Computed values

formula	space group	theory	result	experiment
Si	Ia-3	PET-OMat-S (machine-learned potential)	shear modulus (Hill average) 50.93 GPa; Young's modulus (Hill average) 126.7 GPa; energy relative to the C2/m structure 84.37 meV/atom; Poisson's ratio (Hill average) 0.244; Vickers hardness (empirical estimate) 7.691 GPa; longitudinal speed of sound in a polycrystal 7.706 km/s	Si (Fd-3m): shear modulus = 66.6 GPa (isotropic aggregate from single-crystal elastic constants), microindentation hardness = 1150 kgf/mm², longitudinal speed of sound = 8.95 km/s (298 K, isotropic average from elastic moduli); Si (diamond cubic, Fd-3m): Poisson's ratio = 0.28 (300 K, (100) orientation); Si (diamond, Fd-3m): Young's modulus = 169 GPa (298 K, in the (111) plane)
tetragonal K₂PbBr₆	P4/mnc, no. 128	PET-MAD-S 1.6 (machine-learned potential)	shear modulus (Hill average) 6.26 GPa; Young's modulus (Hill average) 16.28 GPa; elastic constant C11 21.87 GPa; elastic constant C12 8.21 GPa; elastic constant C13 8.78 GPa; elastic constant C33 27.23 GPa	-
PtNi3Ge2Si2	Pm	PET-OMat-S (machine-learned potential)	shear modulus (Hill average) 58.16 GPa; Young's modulus (Hill average) 154.4 GPa; Poisson's ratio (Hill average) 0.327; longitudinal speed of sound in a polycrystal 5.112 km/s; transverse speed of sound in a polycrystal 2.592 km/s; elastic Debye temperature 361.2 K	-
γ-tin(IV) nitride	-	PET-OMat-S (machine-learned potential)	shear modulus (Hill average) 94.45 GPa; Young's modulus (Hill average) 235.2 GPa; elastic constant C11 237.8 GPa; elastic constant C12 112.1 GPa; elastic constant C44 124.1 GPa; Poisson's ratio (Hill average) 0.245	shear modulus = 64 GPa (γ, spinel, nanoindentation)
hexagonal tungsten carbide	-	PET-OMat-S (machine-learned potential)	shear modulus (Hill average) 264.4 GPa; Young's modulus (Hill average) 642.7 GPa; elastic constant C11 692.2 GPa; elastic constant C12 201.9 GPa; elastic constant C13 174.8 GPa; elastic constant C33 922.7 GPa	shear modulus = 262 GPa (298 K), Young's modulus = 700 GPa (single crystal, whisker, along its axis), C11 = 720 GPa (single crystal, ultrasonic pulse-echo), C12 = 254 GPa (single crystal, ultrasonic pulse-echo), C13 = 267 GPa (single crystal), C33 = 972 GPa (single crystal)
trigonal GeSi₁₁	P3m1, no. 156	DFT (PBEsol)	shear modulus (Hill average) 60.82 GPa; Young's modulus (Hill average) 149.4 GPa; elastic constant C11 180.3 GPa; elastic constant C12 52.13 GPa; elastic constant C13 42.94 GPa	-
trigonal ScIn₂N₃	P3m1, no. 156	DFT (PBEsol)	shear modulus (Hill average) 48.05 GPa; Young's modulus (Hill average) 129.3 GPa; elastic constant C11 228.5 GPa; elastic constant C12 109.2 GPa; elastic constant C13 86.82 GPa	-
monoclinic HfZrSn₂O₈	Pm, no. 6	PET-OMat-S (machine-learned potential)	shear modulus (Hill average) 22.02 GPa; Young's modulus (Hill average) 54.50 GPa; Poisson's ratio (Hill average) 0.237; longitudinal speed of sound in a polycrystal 3.725 km/s; transverse speed of sound in a polycrystal 2.186 km/s; elastic Debye temperature 270.1 K	-